With PBE+D3(BJ), we obtain for indium monobismuthide (InBi) in P4/nmm, No. 129 (uniaxial strain ∥ [001]: -2.4%) an atomic volume of 29.5 Å³/atom. When unstrained InBi (P4/nmm) is measured, the volume is 29.88 Å³/atom (diffraction).

With MS2, we obtain for Nb in Im-3m an atomic volume of 17.7 Å³/atom. Measurements on it find a volume of 17.98 Å³/atom (diffraction).